1. PbSe2O6 (P21/c): MACE-MPA-0 (machine-learned potential) heat of formation -1.0 eV/atom
2. BaPbS2 (Pm), on the lattice of BaSnS2: r²SCAN theoretical Eg 1.7 eV
3. MoSrF6 (P312), +1.6% biaxial strain in the (11-20) plane: HSE06 (remark: doubtful: the cells may differ in a second way, such as a distortion that only some of them made, so their differences needn't come from the stated change) frequency of the lowest Γ-point optical mode (negative values denote imaginary frequencies) 61.93 1/cm
4. AlBN2 (Pm), -1% uniaxial strain along [100]: LDA (remark: doubtful: it relaxed to a cell whose proportions differ from the given one's by over 8%; without LO-TO splitting) maximum zone-center phonon frequency (no LO-TO splitting) 1161 1/cm
5. ZrTiAs2 (R-3m): r2SCAN+SOC near-Fermi-level density of states (DOS, window half-width ≈ 0.2 eV) 0.624 states/eV per atom, ⟨vF⟩ 4.323 10⁵ m/s
6. Ga5P4Sb (Cm): MACE-MPA-0 (machine-learned potential) Debye temperature from elastic wave velocities 347.5 K
7. ScBiO2S (P4mm): PBEsol heat of formation -2.1 eV/atom
8. NbCoSn (F-43m): r²SCAN (remark: without LO-TO splitting) maximum zone-center phonon frequency (no LO-TO splitting) 255 1/cm
9. 1T-PdSe2, +2.25% shear strain between [0001] and [1-100]: r²SCAN average nearest-neighbour interatomic distance 2.526 angstrom, smallest first-neighbour distance of palladium 2.526 angstrom, longest Pd–neighbour distance in the first coordination sphere 2.529 angstrom
10. In2RaBr6 (R3): r2SCAN+D3(BJ) atomic volume 40 Å3/atom
11. Al4CuTa (P4/mmm): r²SCAN ρλ product along [001] 12.68 10⁻¹⁶ Ω m²
12. Zn4BeSe2Te3 (Cm): PBEsol heat of formation -0.5 eV/atom
13. AuTa2 (I4/mcm), on the lattice of Zr2Au: r²SCAN average nearest-neighbour interatomic distance 2.796 angstrom, average nearest-neighbor distance at the 15-coordinate Ta site 3.312 angstrom
14. Pb2CdSnSe4 (R3m): r²SCAN (remark: without LO-TO splitting) maximum zone-center phonon frequency (no LO-TO splitting) 160 1/cm
15. SnCaSrO4 (Pmc21): PBEsol modulus of rigidity (Hill average) 59.28 GPa, VRH-averaged elastic modulus E 152.6 GPa, Γ-point frequency of the computational cell's topmost phonon branch 588.1 1/cm, ΔE_mix vs. Pbam Ca2SnO4 and Pbam Sr2SnO4 8.252 meV atom⁻¹, VRH Poisson's ratio 0.287, aggregate compressional wave velocity VP 6.093 km/s
16. Ag2ZnSiTe4 (I-42m): MN15-L me* 0.11 mₑ
17. Ge4SeS3 (Pm): r2SCAN-L (remark: doubtful: it includes the strain energy of another functional's geometry) ΔE_mix vs. Pnma GeSe and Pnma GeS 4.242 meV atom⁻¹
18. IrTlTe2 (P-3m1): PBEsol (remark: without LO-TO splitting) maximum zone-center phonon frequency (no LO-TO splitting) 182 1/cm
19. In6Si5 (R-3c): r²SCAN (remark: doubtful: the gap is so narrow that the bands may be inverted) reciprocal of the direction-averaged inverse hole effective mass 0.204 mₑ
20. ScAlO3 (P21/m): PBEsol Debye temperature from elastic wave velocities 686.4 K
21. In3CuP2S2 (P-4m2): PBEsol+D3(BJ) atomic volume 22 Å3/atom
22. half-Heusler PdScSb (F-43m), +1% biaxial strain in the (001) plane: HSE12 theoretical Eg 0.5 eV; vs measured: unstrained PdScSb (F-43m): band gap 0.23 eV
23. ZnMg2BN3 (P63/mmc): SevenNet-0 (machine-learned potential) frequency of the lowest Γ-point optical mode (negative values denote imaginary frequencies) 45.68 1/cm
24. Ag2ZnI4 (I-4): HSE06 C13 9.48 GPa, C33 16.44 GPa, C44 7.93 GPa, VRH Poisson's ratio 0.287, aggregate compressional wave velocity VP 2.079 km/s, transverse sound velocity vt of the polycrystalline aggregate 1.136 km/s
25. CuSCO3F3 (R-3): r2SCAN+D3(BJ) reciprocal of the direction-averaged inverse hole effective mass 5.457 mₑ, Γ-point frequency of the computational cell's topmost phonon branch 1185 1/cm
26. AgCsS (P-6m2): MACE-MPA-0 (machine-learned potential) C44 6.90 GPa, VRH Poisson's ratio 0.302, aggregate compressional wave velocity VP 2.904 km/s, transverse sound velocity vt of the polycrystalline aggregate 1.548 km/s, Debye temperature from elastic wave velocities 164.7 K
27. Al3GaPAs3 (R3m): GFN1-xTB (tight binding) atomic volume 22 Å3/atom
28. In2Zn2CaBa (P-3m1): r²SCAN frequency of the lowest Γ-point optical mode (negative values denote imaginary frequencies) 60.43 1/cm
29. Cd2MgBeTe4 (P-42m): r²SCAN lattice parameter along the a axis 6.323 angstrom, unit cell dimension c 6.273 angstrom, D_calc 5.089 g cm⁻³, average nearest-neighbour interatomic distance 2.617 angstrom, smallest first-neighbour distance of tellurium 2.498 angstrom, longest Te–neighbour distance in the first coordination sphere 2.830 angstrom
30. CaZnLaAg (P4mm): PET-OMat-S (machine-learned potential) incompressibility 37 GPa
31. D022 TaPd3 (I4/mmm), +3.6% uniaxial strain along [100]: HSE06 frequency of the lowest Γ-point optical mode (negative values denote imaginary frequencies) 108.8 1/cm
32. InAg5Sr (I-4m2): r²SCAN ρ(300 K) 18 uOhm cm